Calculated properties

| crystal | symmetry | theory | volume [Å³/atom] | measured |
|---|---|---|---|---|
| half-Heusler MgPtSb | - | r2SCAN meta-GGA | 20.8 | - |
| Cs₃CoI₅ | Pnma | r²SCAN+U+rVV10 | 46.1 | volume 47.30 Å³/atom (diffraction) |
| La₃AlO₆ | Cmc2₁ | r²SCAN+U | 15.6 | - |
| La₄CoO₈ | Cmmm | r²SCAN+U | 13.8 | - |
| potassium iodide (KI) | Fm3̄m | r2SCAN meta-GGA | 44.6 | volume 43.78 Å³/atom (diffraction) |
| YGa₂ | P6/mmm | r²SCAN+rVV10 | 20.6 | volume 21.10 Å³/atom (diffraction) |
| Fe3Si2 | R-3m | r2SCAN meta-GGA | 12.7 | - |
| YFeO3 | P63/mmc | r2SCAN meta-GGA | 12.5 | YFeO3 (Pnma): volume 11.19 Å³/atom (diffraction) |